Simulation summary

compound & symmetry & case & functional & remark & result & lab value \\
\hline
cubic Al1 Cr1 Ni1 Ti1 & F$\bar{4}$3m & uniaxial strain ε = -1.2% along [001] & MACE-MPA-0 (machine-learned potential) & - & volume 13.3 Å³ per atom & - \\
CrB-type YSi & - & +1.6% [100] uniaxial strain, lateral dimensions fixed & HSE06 & - & density of states within about 0.2 eV of the Fermi level 0.422 states/eV per atom; mean Fermi velocity 5.458 10⁵ m/s; energy relative to the unstrained cell 2.784 meV/atom; uniaxial stress, positive in tension 2.584 GPa & - \\
orthorhombic Al1 Au3 & Immm & - & r²SCAN+rVV10 & - & density of states within about 0.2 eV of the Fermi level 0.217 states/eV per atom; mean Fermi velocity 10.31 10⁵ m/s & - \\
orthorhombic B2 N1 P1 & Pmn2$_1$ & - & PET-OMat-S (machine-learned potential) & - & bulk modulus 224 GPa & - \\
rhombohedral Ga3 In1 P3 Sb1 & R3m & ε$_{biax}$ = -0.5% in the (0001) plane & r2SCAN & - & strain normal to the (0001) plane 0.233 % & - \\
CrMn2Ru & Fm-3m & - & OFR2 & doubtful & volume 12.9 Å³ per atom & - \\
trigonal Al1 Cu1 Pt1 & P$\bar{3}$m1 & - & HSE06 & - & volume 13.8 Å³ per atom & - \\
tetragonal Au1 Mo1 Ti1 & P4/nmm & - & r2SCAN & - & resistivity from phonons at 300 K (in the basal plane) 13.98 μΩ cm; resistivity from phonons at 300 K (along c) 19.09 μΩ cm; electron-phonon coupling constant λ 0.255; electrons' mean free path at 300 K 10.10 nm & - \\
RbHgAlF6 & P312 & - & PBEsol & - & electron effective mass 0.81 electron masses & - \\
Sn2Pb3Se2Te3 & R3m & - & revPBE0 & - & volume 32.1 Å³ per atom & - \\
CaRhAlSi2 & I-4m2 & - & HSE06 & - & volume 16.9 Å³ per atom & - \\
monoclinic Ge2 S3 Se1 Sn2 & Cm & - & SevenNet-l3i5 (machine-learned potential) & - & volume 24.4 Å³ per atom & - \\
orthorhombic Pt1 Si1 Ti1 & Pnma & - & PBEsol & - & bulk modulus 206 GPa & - \\
cubic Ir1 Mo1 Ta2 & Fm$\bar{3}$m & - & PET-MAD-S 1.6 (machine-learned potential) & without LO-TO splitting & highest zone-center phonon 206 cm⁻¹ & - \\
L12 VCo$_3$ & - & - & HISS & - & volume 10.2 Å³ per atom & VCo3 (P6/mmm): volume = 11.21 Å³/atom (diffraction) \\
NbPtAl2 & P4/mmm & +1.5% uniaxial strain along [001] & HSE06 & - & volume 15.5 Å³ per atom & - \\